Simulation summary

Ba₅BiIr₄O₁₈ (P1)
functional: DFT-PBEsol
bulk elastic modulus: 59 GPa

Ag₂HgGeTe₄ (I-4)
functional: r²SCAN with spin-orbit coupling
E_inv (r2SCAN, negative for inverted bands): 0.04 eV

In₂₄NbAs₇O₅₆ (C2)
functional: DFT-r2SCAN
cell volume per atom: 11.5 Å³/atom

Cr (chromium) (Im-3m)
functional: DFT-r2SCAN
ρ_calc: 6.65 g/cm^3
cohesive energy: 3.49 eV atom⁻¹
electronic DOS g(EF): 0.103 per eV per atom
lab value: density = 7.18 g/cm³ (293 K), cohesive energy = 95 kcal/mol (298 K)

Tb(SeO3)F (P21/m), (100) surface
functional: band alignment (HSE06, as a correction to r²SCAN)
remark: about 0.5 eV less on a face of like energy; 4f levels left out
conduction-band discontinuity ΔEC relative to cubic SiC at the HSE06 level: 1.85 eV

Cd₃BeTe₄ (I-42m)
functional: r²SCAN+rVV10
formation energy from the elements: -0.49 eV atom⁻¹

C₁₂N₂F₁₀ (C2/c)
functional: r²SCAN+rVV10
cell volume per atom: 11.1 Å³/atom
lab value: volume = 12.19 Å³/atom (298 K, diffraction)

CuC₃N₃H₄Br (P-1)
functional: r²SCAN+D4
shear elastic modulus: 8 GPa
elastic modulus (E): 22 GPa